Computed values

C4H12P10S8 in P-1, No. 2, at 1 GPa / PET-MAD-S 1.6+D3(BJ) (machine-learned potential) (remark: doubtful: it relaxed to a cell whose proportions differ from the given one's by over 8%) / atomic volume: 16 Å³/atom
HgMg2Te3 in Imm2, No. 44 / DFT (PBEsol) / atomic volume: 34 Å³/atom
TiNb4 in C2/m, +0.8% uniaxial strain along [100] / PET-OMat-S (machine-learned potential) / atomic volume: 18 Å³/atom
Co6Sn5Al in Cmmm, No. 65, no spin / hybrid DFT (HSE06) / atomic volume: 14 Å³/atom
LiScRhSb in F-43m / DFT (r2SCAN) / atomic volume: 16 Å³/atom
BGO in I4/mmm, No. 139, +3% uniaxial strain along [110] / r2SCAN+D3(BJ) / atomic volume: 12 Å³/atom [lab value: unstrained Bi4Ge3O12 (I-43d): volume = 15.22 Å³/atom (diffraction)]
In2Sb2S3Te3 in P2/m, No. 10 / BEEF-vdW / atomic volume: 30 Å³/atom
KSe3 in C2, No. 5 / DFT (r2SCAN) / atomic volume: 34 Å³/atom
Ga2In3N5 in C2/m, No. 12 / hybrid DFT (HSE06) / atomic volume: 11 Å³/atom
germanium(IV) sulfide in P4_2/nmc, No. 137, +2% uniaxial strain along [001] / PET-MAD-S 1.6+D3(BJ) (machine-learned potential) / atomic volume: 23 Å³/atom [lab value: unstrained GeS2 (I-42d): volume = 22.88 Å³/atom (diffraction)]
W2Mo2SeTe7 in Cm, No. 8, +2% biaxial strain in the (100) plane / rev-vdW-DF2 / atomic volume: 26 Å³/atom
CB4Cl6O in R3m, No. 160, at 0.5 GPa / MACE-MPA-0+D3(BJ) (machine-learned potential) (remark: doubtful: it relaxed to a cell whose proportions differ from the given one's by over 8%) / atomic volume: 21 Å³/atom [lab value: CB4Cl6O (R3m) at ambient pressure: volume = 22.69 Å³/atom (292 K, diffraction)]
tetragonal chromium monoboride in I4_1/amd, No. 141, at 15 GPa / DFT (r2SCAN) / atomic volume: 8 Å³/atom [lab value: CrB (Cmcm) at ambient pressure: volume = 8.55 Å³/atom (diffraction)]
LaAg2O4 in I4_1/a, No. 88, -1.5% biaxial strain in the (001) plane / DFT (PBEsol) / atomic volume: 13 Å³/atom
Fe7TlN2 in P4/mmm, No. 123 / PET-OMat-S (machine-learned potential) / atomic volume: 11 Å³/atom
CH7P7O4 in Pc, No. 7 / rVV10 / atomic volume: 15 Å³/atom